First-principles data

Q: What does WC give for Mg6Rh2Pd(0001) surface (No. 164) (16.9 Å film)?
A: The electron work function is 2.66 eV.

Q: What does LDA give for Zr4TiZn5(110) surface (No. 123) (6.9 Å film)?
A: The electron work function is 4.31 eV.

Task: estimate the rev-vdW-DF2 result for rocksalt TaC(001) surface (No. 225) (4.4 Å film).
Answer: electron work function 3.63 eV
When the (001) surface of TaC (Fm-3m) is measured, the work function is 4.3 eV ((001) face, experiment quoted from Aizawa).

Q: What does HSE03 give for VPd2Zn(110) surface (No. 123) (3.9 Å film)?
A: The electron work function is 4.47 eV.

Q: What does vdW-DF-cx give for HfPd8Al2(010) surface (No. 71) (10.3 Å film)?
A: The electron work function is 4.74 eV.

Task: estimate the HSE result for Co5Pt2(001) surface (No. 12) (11.4 Å film).
Answer: electron work function 4.45 eV

Q: What does HSE give for IrSnSe(001) surface (No. 14) (8.9 Å film)?
A: The electron work function is 4.91 eV.

Q: What does HSE give for La4AgAl(110) surface (No. 123) (10.9 Å film)?
A: The electron work function is 3.02 eV.

Q: What does HSE give for Y6AsSe5(010) surface (No. 12) (6.0 Å film)?
A: The electron work function is 2.51 eV.

Task: estimate the r²SCAN result for the (10-10) surface of Ca3PdIn3Sn2 (P-62m) (13.1 Å film).
Answer: electron work function 3.46 eV

Q: What does GGA-PBEsol give for a slab cut parallel to the (010) plane of Sc3RhGaAl2Sn2 (about 12 Å thick ({10-10} on the underlying hexagonal axes))?
A: The electron work function is 3.76 eV.

Q: What does r2SCAN-L give for a slab cut parallel to the (10-11) plane of Mg2LaAs2 (about 10 Å thick (on the ordered crystal's own axes))?
A: The electron work function is 4.37 eV.

Task: estimate the rev-vdW-DF2 result for PdAgZn2(110) surface (No. 225) (10.8 Å film).
Answer: electron work function 4.80 eV

Task: estimate the r²SCAN result for a slab cut parallel to the (001) plane of MgPd2As (about 8 Å thick (on the ordered crystal's own axes), with Cd for the outermost Mg).
Answer: electron work function 4.71 eV

Task: estimate the GGA-PBEsol result for the (100) surface of Nb3Si2 (P4/mbm) (16.8 Å film).
Answer: electron work function 4.36 eV

Q: What does HSE12 give for a slab cut parallel to the (11-20) plane of LaY4Al2 (about 8 Å thick (on the ordered crystal's own axes), with In for the outermost Al)?
A: The electron work function is 3.45 eV.